Calculated properties

Calculations on chalcopyrite-type zinc tin antimonide (uniaxially strained by +1.6% along [110]) with PBEsol yield a volume per atom of 31 Å3/atom.
With MACE-MPA-0 (machine-learned potential), we obtain for hexagonal NiCoTi6 (#187) a volume per atom of 15 Å3/atom.
With AM05, we obtain for hexagonal Sn8Fe (#189) a volume per atom of 24 Å3/atom.
With LDA, we obtain for tetragonal Ga2Co2Ir2TiHf (#115) (remark: doubtful: it relaxed to a cell whose proportions differ from the given one's by over 8%) a volume per atom of 13 Å3/atom.
With TM, we obtain for tetragonal RbIF (#139) a volume per atom of 29 Å3/atom.
Calculations on monoclinic Ge3As2Sb (#12) (under biaxial strain of +3% in the (001) plane) with PBEsol+D3 (remark: doubtful: it relaxed to a cell whose proportions differ from the given one's by over 8%) yield a volume per atom of 25 Å3/atom.
Calculations on rhombohedral Sn2SrSb2 (#166) with LAK yield a volume per atom of 36 Å3/atom.
Calculations on triclinic MoNb2TaC4 (#2) (C2/m atomic arrangement) with PET-MAD-S 1.6 (machine-learned potential) yield a volume per atom of 11 Å3/atom.
Calculations on tetragonal RuTi7 (#139) with r2SCAN-L yield a volume per atom of 16 Å3/atom.
With MACE-MPA-0 (machine-learned potential), we obtain for orthorhombic Mn2Nb5Ta5 (#25) (Pmm2 configuration, 41% heteroatomic pairs) a volume per atom of 17 Å3/atom.
With PET-OMAD-S (machine-learned potential), we obtain for V5Ir (Cmmm) (-1.5% biaxial strain in the (100) plane) a volume per atom of 13 Å3/atom.
With HSE06, we obtain for cubic Rb2SiH6 (#225) a volume per atom of 15 Å3/atom.
Calculations on monoclinic Sn4AgAuNi2 (#10) with WC yield a volume per atom of 19 Å3/atom.
With PBEsol, we obtain for L21 Fe2MnSi (under biaxial strain of +2% in the (001) plane) a volume per atom of 11 Å3/atom. In experiments on unstrained Fe2MnSi (Fm-3m), the volume is 10.92 Å³/atom (diffraction).
With r²SCAN, we obtain for Ta2O5 (C2/m) (+1.2% uniaxial strain along [100]) a volume per atom of 18 Å3/atom. Experimentally, unstrained Ta2O5 (Pmmm) has a volume of 12.73 Å³/atom (diffraction).
With PBEsol, we obtain for monoclinic AgScCa2Te4 (#10) a volume per atom of 28 Å3/atom.